Crystal, Symmetry, Case, Functional, Remark, Result, experimental value
Cu2HgGeSe2Te2, Fmm2, -, HSE, -, lowest zone-centre optic mode frequency (negative when imaginary) 28.94 cm-1, -
Ti6Si2P, P-62m, -, PET-OMat-S (machine-learned potential), -, lowest zone-centre optic mode frequency (negative when imaginary) 165.9 cm-1, -
ScFe2In intermetallic, Fm-3m, -, RPA@PBEsol, doubtful: it includes the strain energy of another functional's geometry, formation enthalpy 0.05 eV/atom, -
InAl3AsSb3, Cm, "+3% biaxial strain parallel to (001), zero out-of-plane strain", HSE, without LO-TO splitting, maximum zone-center phonon frequency (no LO-TO splitting) 316 cm-1, -
Cs2K2Mg4SbP3, I4mm, on the lattice of Cs2K2Mg4SbAs3, HSE, without LO-TO splitting, maximum zone-center phonon frequency (no LO-TO splitting) 328 cm-1, -
HfRhPt intermetallic, P6_3/mmc, -, OFR2, -, density of states within about 0.2 eV of the Fermi energy 0.579 states/eV per atom, -
LaPtPdAu intermetallic, Pmmm, -, GGA-PBEsol, -, lowest zone-centre optic mode frequency (negative when imaginary) 83.81 cm-1; electron-phonon coupling constant λ 0.158; electronic mean free path ℓ at room temperature 28.77 nm, -
Sn3SeS5, P3m1, -0.75% biaxial strain in the (0001) plane, HSE06+D3(BJ), -, mean atomic volume 22.0 Å^3/atom, -
ScTaO4 (scandium tantalate), P2_1/c, -, GGA-PBEsol, -, static dielectric constant κ 53.8, -
ordered Mg0.5Hg0.5S, R3m, pressure: 1 GPa, WC, -, mean atomic volume 23.7 Å^3/atom, -
W2TiCuAl8 intermetallic, P312, -, GGA-PBEsol, -, bulk modulus 137 GPa, -
1T-titanium diselenide, P-3m1, -, r2SCAN+D3(BJ), -, a-axis length 3.535 Å; unit-cell edge length c 6.041 Å; mass per unit volume 5.229 g cm⁻³; mean nearest-neighbor separation 2.545 Å; shortest Ti–neighbor distance in the first coordination shell 2.545 Å; distance from titanium to the furthest atom in its first coordination sphere 2.545 Å, "a = 3.53, c = 6 Å (CdI2 type), density 5.26 g/cm³ (hexagonal)"
MgRuPdIn intermetallic, F-43m, -0.8% (111) biaxial strain, HSE, -, calculated bandgap 0.00 eV, -
TiFe2Co2Au, Imm2, -, r²SCAN, doubtful, total magnetic moment per atom 1.21 μB per atom, -
ordered Ga0.25Al0.75N, Amm2, -1% (001) biaxial strain, r²SCAN, -, strain energy per atom 2.117 meV per atom; direction-averaged in-plane stress σ_ip (positive for tension) -3.066 GPa, -
BaPt3Ga4, P4/mmm, -, HSE, -, bulk modulus 85 GPa, -
Ba3Pt3Al2ZnIn3, Cm, -, PET-OMat-S (machine-learned potential), -, mean atomic volume 27.3 Å^3/atom, -
barium calcium iridium germanide (BaCaIr2Ge6), Amm2, -, GGA-PBEsol, -, mass per unit volume 8.285 g cm⁻³; mean nearest-neighbor separation 2.598 Å; a-axis length 6.315 Å; lattice parameter b 6.295 Å; unit-cell edge length c 10.06 Å; ⟨d⟩ from the Ca site to its 17 NNs 3.375 Å, -
ordered CaS0.2Te0.8, I-4m2, -, DFT-LDA, -, directionally averaged hole effective mass (harmonic mean) 1.881 m₀, -
CdO2 (cadmium peroxide), Pa-3, in the unit cell of MgO2, DFT-LDA, -, calculated bandgap 1.74 eV, -
WMoS4, P-6m2, -, r2SCAN+D3(BJ), -, a-axis length 3.169 Å; unit-cell edge length c 12.36 Å; mass per unit volume 6.306 g cm⁻³; mean nearest-neighbor separation 2.403 Å; shortest S–neighbor distance in the first coordination shell 2.400 Å; distance from sulfur to the furthest atom in its first coordination sphere 2.405 Å, -
hafnium niobium carbide (Hf2NbC3), P-3m1, "ε_[0001] = +0.8%, uniaxial", AM05, -, density of states within about 0.2 eV of the Fermi energy 0.271 states/eV per atom, -
Ti3Cu4, I4/mmm, -1% uniaxial strain along [001], EAM (force field), doubtful: it relaxed to a cell whose proportions differ from the given one's by over 8%, mean atomic volume 14.4 Å^3/atom, unstrained Ti3Cu4 (I4/mmm): volume 13.86 Å³/atom (diffraction)
Ta10PdPt intermetallic, C2/m, -, GGA-PBEsol, doubtful: the cell and its end members may not have kept one structure, "energy of mixing ΔE_mix (reference states: Ta5Pd and Ta5Pt, both in space group Cmmm) -1.530 meV per atom", -
ZnIn2SiN4, I-42m, -, DFT-LDA, -, calculated direct band gap 1.147 eV, -
ordered TaGe0.5Si1.5, P4/nmm, -, AM05, -, density of states within about 0.4 eV of the Fermi energy 0.283 states/eV per atom, -
ScLaPt2Al2 intermetallic, P-3m1, -, r²SCAN, -, mass per unit volume 8.570 g cm⁻³; mean nearest-neighbor separation 2.753 Å; a-axis length 4.451 Å; unit-cell edge length c 7.091 Å; ⟨d⟩ from the Sc site to its 12 NNs 2.914 Å, -
tantalum niobium germanide (TaNbGe), Fmmm, "ε_[001] = -2%, uniaxial", GGA-PBEsol, -, density of states within about 0.2 eV of the Fermi energy 0.591 states/eV per atom; strain energy per atom 5.646 meV per atom; axial stress under uniaxial loading (tensile positive) -5.702 GPa, -
magnesium cadmium zinc sulfide (MgCdZn2S4), Cm, -, r²SCAN, -, mean atomic volume 21.7 Å^3/atom, -
Hf3N4 (hafnium(IV) nitride), C2/m, -, r²SCAN, -, static dielectric constant κ 42.9, "Hf3N4 (amorphous): static permittivity 30 (film, grown by atomic layer deposition)"
anti-La2O3-type Mg3Sb2, -, "ε_[0001] = +1%, uniaxial", PET-OMat-S (machine-learned potential), -, mean atomic volume 26.7 Å^3/atom, unstrained Mg3Sb2 (P-3m1): volume 26.18 Å³/atom (diffraction)
In2PBi, I-42d, -, DFT-LDA, -, calculated bandgap 0.00 eV, -